DFT results

Task: estimate the HSE06 result for CdSnTeO6 (P312).
Answer: cell parameter a 5.271 angstrom, lattice parameter c 4.847 angstrom, ρ_calc 6.475 g/cm^3 and nearest-neighbor distance averaged over all atoms 1.988 angstrom

Q: What does r²SCAN give for ZnWF6 (R-3) (remark: doubtful: two programs disagree under PBEsol)?
A: The cell parameter a is 5.009 angstrom.

In the lab, NbAl3 (I4/mmm) shows a = 3.832, c = 8.597 Å (D0_22, polycrystal, about 0.9 at.% Ni dissolved, X-ray diffraction). In the lab, NbAl3 (DO22, I4/mmm) shows a density of 4.5 g/cm³ (approximate).
Task: estimate the r²SCAN result for D022 niobium trialuminide.
Answer: cell parameter a 3.834 angstrom, lattice parameter c 8.577 angstrom, ρ_calc 4.579 g/cm^3, nearest-neighbor distance averaged over all atoms 2.711 angstrom, shortest Al–X distance (X in the first shell) 2.711 angstrom and maximum distance from Al to its first-shell neighbors 2.876 angstrom

Task: estimate the r²SCAN result for ZnAlAsS (R3m) (-3.6% biaxial strain in the (0001) plane).
Answer: cell parameter a 3.789 angstrom, lattice parameter c 19.45 angstrom, ρ_calc 4.108 g/cm^3, nearest-neighbor distance averaged over all atoms 2.330 angstrom, shortest S–X distance (X in the first shell) 2.299 angstrom and maximum distance from S to its first-shell neighbors 2.360 angstrom

Task: estimate the r²SCAN result for Si3C (Imm2) (under biaxial strain of -4.5% in the (001) plane).
Answer: cell parameter a 3.261 angstrom, lattice constant b 11.00 angstrom, lattice parameter c 6.254 angstrom, ρ_calc 2.852 g/cm^3, nearest-neighbor distance averaged over all atoms 1.952 angstrom and shortest Si–X distance (X in the first shell) 1.968 angstrom

Task: estimate the HSE06 result for In5P2As3 (Cm) (under 6 GPa).
Answer: cell parameter a 13.76 angstrom, lattice constant b 4.147 angstrom, lattice parameter c 10.16 angstrom, ρ_calc 5.668 g/cm^3 and nearest-neighbor distance averaged over all atoms 2.516 angstrom

Q: What does r²SCAN give for ZnTiN2 (I-42d)?
A: The cell parameter a is 4.576 angstrom, the lattice parameter c is 9.132 angstrom, the ρ_calc is 4.906 g/cm^3, the nearest-neighbor distance averaged over all atoms is 1.952 angstrom, the shortest Zn–X distance (X in the first shell) is 2.042 angstrom and the maximum distance from Zn to its first-shell neighbors is 2.042 angstrom.

Task: estimate the r²SCAN result for lithium aluminum disulfide (LiAlS2) (I-42d).
Answer: cell parameter a 5.569 angstrom, lattice parameter c 10.21 angstrom, ρ_calc 2.056 g/cm^3 and nearest-neighbor distance averaged over all atoms 2.305 angstrom

Q: What does r²SCAN give for Cd2Hg2Se3Te (P3m1)?
A: The cell parameter a is 4.429 angstrom, the lattice parameter c is 14.48 angstrom, the ρ_calc is 6.686 g/cm^3 and the nearest-neighbor distance averaged over all atoms is 2.686 angstrom.

Q: What does r2SCAN+D3(BJ) give for HfSn2Se6 (C2/m)?
A: The cell parameter a is 14.06 angstrom, the lattice constant b is 3.794 angstrom, the lattice parameter c is 9.191 angstrom, the ρ_calc is 6.262 g/cm^3, the nearest-neighbor distance averaged over all atoms is 2.689 angstrom and the lattice angle β of the conventional cell is 105.8 °.

Task: estimate the r2SCAN+D3(BJ) result for tetraarsenic triselenide (As4Se3) (R-3m) (under 1.5 GPa).
Answer: cell parameter a 3.742 angstrom, lattice parameter c 37.88 angstrom, ρ_calc 5.819 g/cm^3, nearest-neighbor distance averaged over all atoms 2.603 angstrom, shortest Se–X distance (X in the first shell) 2.603 angstrom and maximum distance from Se to its first-shell neighbors 2.767 angstrom

Task: estimate the r²SCAN result for BaCuAs2 (Cmcm).
Answer: cell parameter a 4.712 angstrom, lattice constant b 17.05 angstrom, lattice parameter c 4.551 angstrom, ρ_calc 6.374 g/cm^3, nearest-neighbor distance averaged over all atoms 2.737 angstrom and shortest Cu–X distance (X in the first shell) 2.515 angstrom

Task: estimate the r²SCAN result for MgScPtCu (F-43m).
Answer: cell parameter a 6.392 angstrom, ρ_calc 8.339 g/cm^3 and nearest-neighbor distance averaged over all atoms 2.768 angstrom

Task: estimate the PBEsol result for Cd2SeTe (Pmc21).
Answer: cell parameter a 4.449 angstrom, lattice constant b 7.680 angstrom, lattice parameter c 7.268 angstrom, ρ_calc 5.769 g/cm^3 and nearest-neighbor distance averaged over all atoms 2.682 angstrom

In the lab, unstrained CaMgC2O6 (dolomite, R-3) shows a = 4.804, c = 16.006 Å (ordered, untreated) and a density of 2.87 g/cm³ (specific gravity).
Q: What does r²SCAN give for dolomite CaMgC2O6 (R-3) (uniaxial [0001] strain of +1.5%)?
A: The cell parameter a is 4.801 angstrom, the lattice parameter c is 16.14 angstrom, the ρ_calc is 2.851 g/cm^3, the nearest-neighbor distance averaged over all atoms is 1.479 angstrom, the shortest O–X distance (X in the first shell) is 1.290 angstrom and the maximum distance from O to its first-shell neighbors is 1.290 angstrom.

Q: What does PBEsol give for Ti6Nb4CoPd (I4/mmm) (under biaxial strain of +1% in the (110) plane)?
A: The cell parameter a is 4.412 angstrom, the lattice parameter c is 19.63 angstrom, the ρ_calc is 7.167 g/cm^3, the nearest-neighbor distance averaged over all atoms is 2.724 angstrom, the shortest Pd–X distance (X in the first shell) is 2.672 angstrom and the maximum distance from Pd to its first-shell neighbors is 2.672 angstrom.

Q: What does r²SCAN give for SnSi3 (R3m) (under biaxial strain of +1.6% in the (0001) plane)?
A: The cell parameter a is 4.108 angstrom, the lattice parameter c is 19.78 angstrom, the ρ_calc is 3.497 g/cm^3, the nearest-neighbor distance averaged over all atoms is 2.429 angstrom, the shortest Si–X distance (X in the first shell) is 2.346 angstrom and the maximum distance from Si to its first-shell neighbors is 2.606 angstrom.

Q: What does HSE06 give for Mg2Zn2S3Te (R3m) (under biaxial strain of +1.5% in the (0001) plane)?
A: The cell parameter a is 4.094 angstrom, the lattice parameter c is 39.85 angstrom, the ρ_calc is 3.472 g/cm^3, the nearest-neighbor distance averaged over all atoms is 2.430 angstrom, the shortest Zn–X distance (X in the first shell) is 2.345 angstrom and the maximum distance from Zn to its first-shell neighbors is 2.460 angstrom.

In the lab, unstrained CaAg2Ge2 (ThCr2Si2 type, I4/mmm) shows a = 4.33, c = 10.93 Å.
Q: What does r²SCAN give for CaAg2Ge2 (I4/mmm) (-2% uniaxial strain along [110])?
A: The cell parameter a is 4.290 angstrom, the lattice parameter c is 10.99 angstrom, the ρ_calc is 6.587 g/cm^3, the nearest-neighbor distance averaged over all atoms is 2.660 angstrom, the shortest Ge–X distance (X in the first shell) is 2.393 angstrom and the maximum distance from Ge to its first-shell neighbors is 2.647 angstrom.

Task: estimate the r²SCAN result for Ba2AgCuTe2F2 (P-4m2) (under 1 GPa).
Answer: cell parameter a 4.481 angstrom, lattice parameter c 9.413 angstrom, ρ_calc 6.494 g/cm^3, nearest-neighbor distance averaged over all atoms 2.719 angstrom, shortest Cu–X distance (X in the first shell) 2.783 angstrom and maximum distance from Cu to its first-shell neighbors 2.783 angstrom

Q: What does r²SCAN give for Sn2Nb2O7 (C2/m)?
A: The cell parameter a is 8.043 angstrom, the lattice constant b is 7.209 angstrom, the lattice parameter c is 5.434 angstrom, the ρ_calc is 5.655 g/cm^3, the nearest-neighbor distance averaged over all atoms is 1.928 angstrom and the lattice angle β of the conventional cell is 93.94 °.

Q: What does r²SCAN give for Rh2Co3Ni (C2/m) (uniaxial [001] strain of -1%)?
A: The cell parameter a is 8.447 angstrom, the lattice constant b is 2.613 angstrom, the lattice parameter c is 7.143 angstrom, the ρ_calc is 10.20 g/cm^3, the nearest-neighbor distance averaged over all atoms is 2.516 angstrom and the shortest Rh–X distance (X in the first shell) is 2.521 angstrom.

Measurements on Ca2CuO3 (Immm) find a = 3.259, b = 3.779, c = 12.239 Å (diffraction, on the paper's own axes) and a density of 4.21 g/cm³ (single crystal, X-ray density).
Task: estimate the r²SCAN result for dicalcium cuprate (Ca2CuO3) (Immm).
Answer: cell parameter a 3.248 angstrom, lattice constant b 3.785 angstrom, lattice parameter c 12.10 angstrom, ρ_calc 4.281 g/cm^3, nearest-neighbor distance averaged over all atoms 2.046 angstrom and average bond length from Cu to its 4 closest atoms 1.915 angstrom

Task: estimate the r2SCAN+D3(BJ) result for zirconium monotelluride (ZrTe) (P4/nmm) (under biaxial strain of +1.2% in the (001) plane).
Answer: cell parameter a 3.821 angstrom, lattice parameter c 6.970 angstrom, ρ_calc 7.140 g/cm^3, nearest-neighbor distance averaged over all atoms 2.953 angstrom, shortest Zr–X distance (X in the first shell) 2.953 angstrom and maximum distance from Zr to its first-shell neighbors 3.264 angstrom